Calculated properties

Q: What does PBEsol give for ZnHfO3 [Pnma]?
A: The volume is 11.2 Å³ per atom.

Q: What does SevenNet-0 (machine-learned potential) give for tetragonal Sc3Zn2Sn [P4/mmm]?
A: The volume is 20.1 Å³ per atom.

Task: estimate the PBEsol result for rhombohedral ScInN [R-3m].
Answer: volume 18.8 Å³ per atom

Q: What does r2SCAN give for cubic Ba3MgO4 [Pm-3m]?
A: The volume is 19.2 Å³ per atom.

Q: What does PBEsol give for inverse perovskite Sc3InN (uniaxial [110] strain of -2.4%)?
A: The volume is 17.0 Å³ per atom.
Experimentally, unstrained Sc3InN (Pm-3m) has a volume of 17.60 Å³/atom (diffraction).

Task: estimate the SevenNet-l3i5 (machine-learned potential) result for orthorhombic LaMoN3 [Cmcm].
Answer: volume 15.5 Å³ per atom

Task: estimate the LDA result for tetragonal PbTa2O6 [P4/mmm].
Answer: volume 13.5 Å³ per atom

Task: estimate the HSE06 result for LiTiRhPb [F-43m].
Answer: volume 15.8 Å³ per atom